Calculated properties

| formula | space group | system | method | remark | result | expt. |
|---|---|---|---|---|---|---|
| BaIn2Se2Te2 | Cccm | - | DD-RSH-CAM | - | calculated electronic band gap 2.69 eV | - |
| In5Sb3Se3 | Pmm2 | - | r2SCAN | doubtful: the gap is so narrow that the bands may be inverted | hole effective mass (harmonic mean over directions) 0.116 m0 | - |
| Ti2Ru3Al | Cmmm | - | PBEsol | - | formation enthalpy -0.76 eV/atom | - |
| Zn4HgS5 | R3m | - | BLYP | - | volume per atom 22.9 Å³ per atom | - |
| MgCu2GeTe3Se | Cm | - | PBEsol | - | bulk modulus K 54 GPa | - |
| Al2CO | R-3m | +2% equibiaxial strain in (11-20) | HSE06 | - | volume per atom 10.2 Å³ per atom | - |
| LiScCl4 | P2/m | - | r2SCAN | doubtful | CBM effective mass 1.58 m0 | - |
| Ti3MoAl2 | P4/mmm | - | LDA | doubtful: it includes the strain energy of another functional's geometry | formation enthalpy -0.37 eV/atom | - |
| GaB2P3 | P3m1 | - | r2SCAN | - | volume per atom 14.3 Å³ per atom | - |
| Sr2LaAl9 | R-3m | - | PBEsol | - | room-temperature resistivity 35.3 μΩ·cm | - |
| Cu2ZnSnS4 | I-4 | -1.2% equibiaxial strain in (001) | r2SCAN | - | minimum optical phonon frequency ω_min at the Γ point (imaginary modes negative) 77.58 cm⁻¹; directionally averaged lattice thermal conductivity κL at 300 K 10.59 W/m-K; lattice thermal conductivity perpendicular to the c axis at 300 K 10.46 W/m-K; c-axis lattice thermal conductivity at 300 K 10.84 W/m-K; Tr(κL)/3 at 300 K with zero isotopic mass variance 10.73 W/m-K | unstrained Cu2ZnSnS4 (I-4): thermal conductivity 4.72 W/(m K) (300 K), thermal conductivity 5.1 W/(m K) (single crystal, 295 K, 3-omega method) |
| LaLu3O4F4 | Imm2 | - | r²SCAN+D3(BJ)-ATM | - | volume per atom 13.5 Å³ per atom | - |